At the PET-OMAD-S (machine-learned potential) level, Ta2ZrTiN4 (space group P3m1) shows a volume of 10.5 Å³/atom. According to r2SCAN, Lu2Hf2O5Se2 (space group I4/mmm, no. 139) has an electron effective mass of 0.65 m_e. According to HSE06, SnGe4Si (space group Imm2, no. 44) (3 GPa) has a lattice constant a of 4.035 Å, a lattice constant b of 4.046 Å, a lattice constant c of 17.16 Å, a density of 5.184 g/cm³, a mean distance to the nearest neighbour of 2.448 Å and a shortest distance from Sn to its first shell of neighbours of 2.537 Å. At the PET-OMAD-S (machine-learned potential) level, Y2CuGe (space group Amm2) shows a lowest optical phonon at the zone centre (negative if imaginary) of 113.4 cm⁻¹. According to vdW-DF3-opt1, CaPdTe (space group P-6m2) (on the lattice of SrPdTe) has a density of states within about 0.2 eV of the Fermi level of 0.232 states/eV per atom and a mean Fermi velocity of 3.925 10⁵ m/s. According to rigid-ion Morse (force field), Ba3SnTi2O9 (space group P-3m1, no. 164) has a shear modulus (Hill average) of 88.31 GPa, a Young's modulus (Hill average) of 223.7 GPa, an elastic constant C11 of 296.7 GPa, an elastic constant C12 of 101.3 GPa, an elastic constant C13 of 80.86 GPa and an elastic constant C33 of 317.9 GPa. At the PBEsol level, K2MnI5Br (space group I4mm, no. 107) shows a volume of 35.5 Å³/atom. At the PET-MAD-S 1.6 (machine-learned potential) level, WPdPt (space group Cmcm, no. 63) (under biaxial strain of +3.6% in the (100) plane) shows a lowest optical phonon at the zone centre (negative if imaginary) of 65.25 cm⁻¹. At the LDA level, V2SiGe (space group P2_1, no. 4) (remark: doubtful: it includes the strain energy of another functional's geometry) shows an energy of mixing from VGe and VSi in the P213 structure of 8.454 meV/atom. At the mBEEF level, YFe2GeSi (space group I4mm, no. 107) (remark: doubtful: it relaxed to a cell whose proportions differ from the given one's by over 8%) shows a volume of 15.9 Å³/atom. At the PBEsol level, In2Ga3P2As3 (space group Imm2, no. 44) (under biaxial strain of -2% in the (001) plane) shows a lowest optical phonon at the zone centre (negative if imaginary) of 46.26 cm⁻¹. At the PBEsol level, SrHfCu4Al2 (space group P-6m2, no. 187) shows a volume of 17.3 Å³/atom. At the B1WC level, SnCl2 (space group P21/m) shows a calculated band gap of 3.88 eV. Experiment gives SnCl2 (Pnma) a band gap of 3.9 eV (300 K, diffuse reflectance). According to PBEsol, MoCu4Al3 (space group P4/mmm, no. 123) has a bulk modulus of 155 GPa. According to LDA, SrAgO2 (space group P4/mmm) has a bulk modulus of 120 GPa. At the PBEsol0 level, BeCu2GeSe4 (space group I-4, no. 82) shows a calculated band gap of 2.27 eV. At the PET-OMAD-S (machine-learned potential) level, Y2ScAl6 (space group P6/mmm, no. 191) shows a lowest optical phonon at the zone centre (negative if imaginary) of 128.7 cm⁻¹. At the PET-MAD-S 1.6 (machine-learned potential) level, Ga2S2Te (space group Cc, no. 9) (+3% strain applied along the [100] axis) shows a lowest optical phonon at the zone centre (negative if imaginary) of 54.96 cm⁻¹. At the LDA level, CoB (space group Cmcm, no. 63) shows a formation energy of -0.47 eV/atom. At the r2SCAN level, BaBeGeO4 (space group Cm, no. 8) shows a lowest optical phonon at the zone centre (negative if imaginary) of -27.00 cm⁻¹, a mean electronic relative permittivity of 2.999 and a long-wavelength refractive index (mean over directions) of 1.732. According to PBEsol, PoGa2S4 (space group I4/m, no. 87) has a bulk modulus of 21 GPa. At the PBEsol+D3 level, cubic AlP (uniaxial strain ∥ [110]: +2%, transverse dimensions constant) shows a calculated band gap of 1.34 eV. In experiments on unstrained AlP (F-43m), the band gap is 2.45 eV (300 K, indirect absorption edge). At the SOGGA level, VRuCo2 (space group P4/mmm, no. 123) shows a density of states within about 0.2 eV of the Fermi level of 0.972 states/eV per atom, a mean Fermi velocity of 3.323 10⁵ m/s, a shear modulus (Hill average) of 157.4 GPa, a Young's modulus (Hill average) of 400.4 GPa, an elastic constant C11 of 414.4 GPa and an elastic constant C12 of 251.8 GPa. According to vdW-DF2, Ga5N4Sb (space group Cm, no. 8) has a calculated band gap of 0.00 eV.